DFT-HSE06 gives the point defect Fe_Pt in 1T-platinum diselenide (1 in 9) (remark: doubtful: it includes the strain energy of another functional's geometry) a substitutional energy of 1.09 eV.
DFT-r2SCAN predicts that the point defect Al_Ni⁰ (site 3 of 5) in ordered Ni₇Ga₀.₅Al₀.₅ (P4/mmm, No. 123) (32-atom cell) has an average outward breathing displacement of the defect's nearest neighbours of 0.013 Å and a displacement d_max of the most displaced host atom of 0.103 Å.
DFT-HSE06 predicts that the point defect N_Se in ordered SnSe₀.₂₅Te₀.₇₅ (P2/c, No. 13) (1 in 4) (remark: doubtful: it includes the strain energy of another functional's geometry) has a substitutional energy of 2.49 eV.
DFT-r2SCAN predicts that the (110) surface of MgY2Sc (P4/mmm) (12.4 Å film) has an E_surf of 1.03 J/m2.
DFT-HSE06 predicts that a (0001) slab of Ir (iridium) (P6₃/mmc, No. 194) (15.5 Å film) has a theoretical E_g of 0.00 eV. Experimentally, bulk Ir (Fm-3m) has a band gap of 0 eV (a metal, no gap).
MACE-MPA-0 (machine-learned potential) predicts that the point defect Hᵢ⁰ in C1 Fe2 Ge2 La1 Y1 (Cm, No. 8) (28-atom cell, from the pure elements) has a ΔE_f of -0.33 eV.
DFT-PBEsol predicts that Bi1 Ni1 Zr1 (F4̄3m, No. 216) has an E_f of -0.37 eV atom⁻¹.
r2SCAN+D3(BJ)-ATM predicts that the point defect Nᵢ⁰ in In1 Nb6 Ta1 (Pm3̄, No. 200) (32-atom cell, from the pure elements) (remark: doubtful: it includes the strain energy of another functional's geometry) has a ΔE_f of -1.53 eV.
DFT-HSE06 gives In1 Ti1 (Pmma, No. 51) a theoretical E_g of 0.00 eV.
DFT-HSE06 predicts that the point defect Ga_In⁰ (site 3 of 3) in ordered In₀.₃₇₅Ga₀.₆₂₅Sb (Pmm2, No. 25) (32-atom cell) has a theoretical maximum bandgap in the neighbourhood of the Fermi energy of 0.337 eV and a theoretical energy gap between occupied and unoccupied states of 0.337 eV.
rev-vdW-DF2 predicts that the point defect As_Sn in Ca2 Pt2 Sn1 (C2/m, No. 12) (1 in 6) has a density of electronic states g(E) within roughly 0.4 eV on either side of the Fermi level of 0.441 states/eV per atom.
HISS predicts that the (10-11) surface of Nb6Cr7 (R-3m) (12.5 Å film) has a theoretical E_g of 0.00 eV.
DFT-r2SCAN predicts that a (0001) slab of Nb4 W3 (R3̄m, No. 166) (6.5 Å film) has a mean nearest-neighbor separation of 2.644 Å, a slab thickness between the outermost nuclei of 5.014 Å and a shortest nearest-neighbor distance of 2.507 Å.
SG4 predicts that a (001) slab of Co1 Si1 Zr1 (Pnma, No. 62) (17.6 Å film) has an electron work function of 3.31 eV.
DFT-PBEsol gives a (110) surface slab of Ca1 Ir1 Y1 (about 7 Å thick) a length of lattice vector a of 4.754 Å, a unit-cell edge length b of 6.723 Å, a mean nearest-neighbor separation of 2.793 Å and a geometric thickness (center to center of the outermost atoms) of 5.163 Å.
rev-vdW-DF2 gives the point defect V_Ga⁰ in ordered Sc₃In₀.₅Ga₀.₅ (P4/mmm, No. 123) (32-atom cell) (remark: doubtful: the average over energy may be far from the value at the Fermi level itself, and can even change the other way) a density of electronic states g(E) within roughly 0.4 eV on either side of the Fermi level of 1.502 states/eV per atom.
DFT-PBEsol gives the point defect Hg_Ga (11-fold site) in Ga5 Ir1 Ti1 (P4/mmm, No. 123) (1 in 20) a density of electronic states g(E) within roughly 0.4 eV on either side of the Fermi level of 0.409 states/eV per atom.
optB86b-vdW gives the point defect Bi_Si in Hf3 O8 Si1 (P4̄3m, No. 215) (1 in 4) a total spin moment m_s of the cell of 0.999 μ_B and a maximum spin magnetic moment on a single atom of 0.200 μ_B.
HISS gives a (100) slab of Ca2 Cr1 N3 (P1̄, No. 2) (14.1 Å film) a theoretical E_g of 2.33 eV.
DFT-PBEsol predicts that a (110) slab of Al4 Ir1 Ni2 Rh1 (P4/mmm, No. 123) (4.1 Å film) has an E_surf of 2.01 J/m2.
DFT (LDA) gives Cd1 Ge1 K2 S2 Se2 (C2, No. 5) (remark: doubtful: it includes the strain energy of another functional's geometry) an E_f of -0.84 eV atom⁻¹.
DFT-r2SCAN predicts that the point defect Ni_Cu in As1 Ca1 Cu1 (P31m, No. 157) (1 in 9) has a total spin moment m_s of the cell of 0.926 μ_B and a maximum spin magnetic moment on a single atom of 0.710 μ_B.
DFT-HSE06 gives a (111) slab of Ba2 H6 Mg1 (Fm3̄m, No. 225) (9.2 Å film) a theoretical direct band gap of 3.821 eV.
vdW-DF2 gives a (010) slab of Au1 Br5 La4 (C2/m, No. 12) (6.1 Å film) a density of electronic states g(E) within roughly 0.2 eV on either side of the Fermi level of 0.814 states/eV per atom.